Computed values

- SrCaMn2O5 in Pmmm: PET-OMat-S (machine-learned potential) (remark: without LO-TO splitting) highest-frequency Γ mode without LO–TO splitting 724 cm-1
- SnSi3 in P3m1, +1.6% uniaxial strain along [11-20]: DFT-LDA (remark: without LO-TO splitting) highest-frequency Γ mode without LO–TO splitting 460 cm-1
- AlB2N3 in Fmm2, at 2 GPa: r²SCAN+rVV10 (remark: without LO-TO splitting) highest-frequency Γ mode without LO–TO splitting 1235 cm-1
- Zn3Se2Te in P-3m1: PET-OMat-S (machine-learned potential) (remark: without LO-TO splitting) highest-frequency Γ mode without LO–TO splitting 158 cm-1
- alpha-Li2O, +3.6% biaxial strain in the (110) plane: GGA-PBEsol (remark: without LO-TO splitting) highest-frequency Γ mode without LO–TO splitting 532 cm-1 [experimental value: unstrained Li2O (antifluorite, Fm-3m): highest zone-centre phonon 520 cm⁻¹ (powder, Raman spectroscopy)]
- LaYNb2O8 in I-4: SevenNet-l3i5+D3(BJ) (machine-learned potential) (remark: without LO-TO splitting) highest-frequency Γ mode without LO–TO splitting 773 cm-1
- cubic NbN, at 4 GPa: r2SCAN meta-GGA (remark: without LO-TO splitting) highest-frequency Γ mode without LO–TO splitting 400 cm-1
- LuScO2I2 in P4mm: PBE+D3(BJ) (remark: without LO-TO splitting) highest-frequency Γ mode without LO–TO splitting 547 cm-1